| Crystal | Symmetry | expt. | Functional | Remark | Result |
|---|---|---|---|---|---|
| AgAsCa | P6₃/mmc, hexagonal | AgAsCa (P-62m): volume = 21.32 Å³/atom (diffraction) | PET-MAD-S 1.6 (machine-learned potential) | - | atomic volume 22 Å3/atom |
| Bi₂LiNbO₆ | Pm, monoclinic | - | PBE | doubtful: it includes the strain energy of another functional's geometry | E_f -1.8 eV atom⁻¹ |